Computed values

| formula | symmetry | measured | functional | formation energy from the elements [eV per atom] |
|---|---|---|---|---|
| rubidium tetrachlorocuprate(II) (Rb₂CuCl₄) | Cmce | - | optB88-vdW | -1.61 |
| Ti₂AlC MAX phase | - | - | BEEF-vdW | -0.69 |
| L12 LuPt₃ | - | - | vdW-DF3-opt2 | -1.05 |
| LiI | Fm-3m | formation enthalpy -270.3 kJ/mol (cubic, 298 K) | r2SCAN+D4 | -1.37 |
| Bi₂CdS₄ | C2/m | - | SCAN | -0.44 |
| scheelite-type barium tungsten oxide | - | formation enthalpy -1634 kJ/mol, or -2.823 eV/atom (tetragonal) | vdW-DF-cx | -2.74 |
| CsCl-type ruthenium monoaluminide | - | formation enthalpy -124.1 kJ/mol (powder, direct synthesis calorimetry) | HSEsol | -0.81 |
| cubic rubidium sulphide | - | formation enthalpy -83.2 kcal/mol, or -1.2 eV/atom (298 K) | DFT (LDA) | -1.10 |
| Cs₂Ag₂TiS₄ | P4₂/mcm | - | vdW-DF-cx | -1.07 |
| defect chalcopyrite zinc gallium sulfide | - | - | r2SCAN+rVV10 | -0.89 |
| zirconium(IV) chloride (ZrCl₄) | P2/c | formation enthalpy -230 kcal/mol, or -1.99 eV/atom (298 K) | r2SCAN0 | -2.15 |
| FeGa3 | P42/mnm | formation enthalpy -99.2 kJ/mol, or -0.257 eV/atom (powder, 298 K, direct synthesis calorimetry) | r2SCAN-L | -0.16 |
| layered perovskite Sr2RuO4 | I4/mmm | - | vdW-DF2 | -2.45 |
| 1T-titanium(IV) selenide | P3̄m1 | - | optB88-vdW | -1.17 |
| rhodochrosite (manganese(II) carbonate) | - | formation enthalpy -894 kJ/mol, or -1.85 eV/atom (trigonal, 298 K) | revTPSS | -1.41 |
| CsBiGeS₄ | P2₁/c | - | r2SCAN+rVV10, corrected for spin-orbit coupling | -0.74 |
| ordered In₀.₅Al₀.₅P | I4̄2d | - | DFT-PBEsol | -0.39 |
| klockmannite CuSe | P63/mmc | formation enthalpy -33.5 kJ/mol (powder, 298.15 K, EMF) | HSEsol | -0.21 |
| LaCoGe₃ | I4mm | - | r2SCANh | -0.52 |
| LiClO4 | Pnma | formation enthalpy -380.74 kJ/mol (298.15 K) | rVV10 | -0.62 |
| PtTe | R-3m | - | revPBE+D3 | -0.28 |
| Mn2Al3Si3O11(OH)3 | P21/m | - | DFT (r2SCAN) | -2.60 |
| NaInSe₂ | R3̄m | - | HSE06+D3 | -0.99 |
| cadmoselite (cadmium(II) selenide) | - | formation enthalpy -136 kJ/mol (α (hexagonal), 298 K) | r2SCAN+D3 | -0.74 |